First-principles data

formula	symmetry	system	method	remark	result	experiment
monoclinic Al$_{6}$Sb$_{5}$As	Pm	-	PBEsol	-	formation energy per atom -0.1 eV per atom	-
zinc-blende BP	F-43m	-	PBE	-	average volume per atom 12 Å³/atom	volume = 11.68 Å³/atom (diffraction)
orthorhombic Fe$_{3}$PtPd$_{4}$Ni$_{4}$	Pmm2	-	PBE	-	longest center-to-vertex distance in the Pd coordination polyhedron 2.786 Å	-
monoclinic Pb$_{4}$GeSn$_{3}$	P2	-	LDA	-	mean density of states in a window of roughly ±0.2 eV centred on E$_{F}$ 0.126 states/eV per atom	-
tetragonal TiTaC$_{2}$	P4/mmm	-	LDA	doubtful: it includes the strain energy of another functional's geometry	formation energy per atom -0.9 eV per atom	-
orthorhombic HfZr$_{3}$O$_{8}$	C222	ε$_{biax}$ = +2.25% in the (001) plane	PBE	-	a-axis length 5.825 Å; cell length b 10.97 Å; cell length c 5.536 Å; volumetric mass density 5.445 g cm⁻³; mean nearest-neighbour distance 2.084 Å; distance from hafnium to the closest atom in its first coordination shell 2.080 Å	-
monoclinic SnSiO$_{4}$	P2	-	MACE-MPA-0+D3(BJ) (machine-learned potential)	-	formation energy per atom -2.3 eV per atom	-
hexagonal HfVN$_{2}$	P-6m2	-	PET-OMat-S (machine-learned potential)	-	lowest zone-centre optic mode frequency (negative when imaginary) 188.9 cm-1	-
rhombohedral GeSi$_{7}$C$_{8}$	R3m	ε$_{biax}$ = +0.8% in the (0001) plane	r²SCAN+rVV10	-	conduction-band effective mass 0.45 m_0	-
orthorhombic CoNiCuAl$_{3}$	Amm2	shear strain of +3% between the [100] and [001] directions	optB88-vdW	-	mean density of states in a window of roughly ±0.2 eV centred on E$_{F}$ 0.420 states/eV per atom	-
CdSnPAs	R3m	-	PET-OMat-S (machine-learned potential)	-	average volume per atom 28 Å³/atom	-
PtNiSi4	R-3m	at 2.5 GPa	MACE-MPA-0 (machine-learned potential)	-	average volume per atom 15 Å³/atom	-